DFT results

NiGa2Se4 (nickel gallium selenide) (space group P-3m1) was studied in DFT (r2SCAN), where its bulk modulus equals 28 GPa. Within r²SCAN+rVV10, intermetallic Pr2Tb3Ga4 (space group P2_1/c) is found to have a bulk modulus of 64 GPa. Zr2PS (space group R3m) was studied in DFT (r2SCAN), where its bulk modulus equals 130 GPa. Within DFT (r2SCAN), HfMo2B2 (hafnium molybdenum boride) (space group P4/mbm) is found to have a bulk modulus of 254 GPa. Within DFT-PBEsol, intermetallic Mg3ZnGa3 (space group C2/m) is found to have a bulk modulus of 56 GPa. Cu2ZnIn2S5 (copper zinc indium sulfide) (space group C222_1) was studied in DFT (r2SCAN), where its bulk modulus equals 75 GPa. CsTe2O6 (space group R-3m) was studied in DFT (r2SCAN), where its bulk modulus equals 116 GPa. AgHg2AlTe4 (space group I-42m) was studied in DFT (r2SCAN), where its bulk modulus equals 43 GPa. Tl2PbZrS4 (thallium lead zirconium sulfide) (space group C2/c) was studied in DFT (r2SCAN), where its bulk modulus equals 44 GPa. Within r²SCAN+rVV10, PbSe (lead selenide) (space group Pm-3m) is found to have a bulk modulus of 57 GPa. When PbSe (cubic, Fm-3m) is measured, the bulk modulus is 47.7 GPa (from single-crystal elastic constants). Within DFT (r2SCAN), intermetallic Ni7Be (space group Fm-3m) is found to have a bulk modulus of 212 GPa. Within r²SCAN+rVV10, Ca2Sb2O7 (space group Imma) is found to have a bulk modulus of 160 GPa. As measured, it has a bulk modulus of 154.6 GPa (295 K, high-pressure X-ray diffraction to 9.23 GPa).